Simulation summary

tetragonal ordered In0.5Al0.5Sb (P-4m2), applied [001]–[110] shear of +1.5% / LDA (remark: without LO-TO splitting) / highest Γ-point phonon frequency 312 cm⁻¹
4H-ZnS (P63mc), +3.6% biaxial strain in the (0001) plane, other dimensions held / HSE06@PBE / theoretical direct band gap 2.770 eV; vs measured: unstrained ZnS (4H, P63mc): band gap = 3.85 eV
tetragonal F1 H1 K2 (P4/mmm), (110) in-plane biaxial strain of +2% / GGA-PBEsol / static relative permittivity 8.3
tetragonal perovskite SrRuO3 (I4/mcm), (001) in-plane biaxial strain of -3% / LDA / theoretical energy gap 0.00 eV; vs measured: unstrained SrRuO3 (phase not stated): band gap = 0 eV (metallic, no gap)
Nb2InC MAX phase, (11-20) in-plane biaxial strain of +1.5% / r²SCAN / density of electronic states g(E) within roughly 0.2 eV on either side of the Fermi level 0.452 states/eV per atom / total energy per atom referenced to zero strain 7.266 meV atom⁻¹ / mean in-plane stress (negative in compression) 4.894 GPa
tetragonal K1 Ni2 Se2 (I4/mmm) / GGA-PBEsol / cell parameter a 3.872 angstrom / lattice constant c 12.80 angstrom / crystal density 5.440 g/cc / nearest-neighbor distance averaged over all atoms 2.539 angstrom / minimum first-shell distance around Ni 2.344 angstrom / distance from Ni to its farthest first-shell neighbor 2.344 angstrom; vs measured: a = 3.904, c = 13.443 Å (diffraction)
rhombohedral Al1 In1 O3 (R3c) / GGA-PBEsol / harmonic average of the effective mass of holes over crystal directions 2.707 m0 / G_VRH 101.8 GPa / Young's modulus (Voigt–Reuss–Hill average) 257.2 GPa / elastic tensor component C11 376.0 GPa / elastic tensor component C12 155.3 GPa
monoclinic Cl3 Li2 N3 Na1 Sc3 (Cm), (010) in-plane biaxial strain of +2.4% / r2SCAN+rVV10 / theoretical energy gap 3.82 eV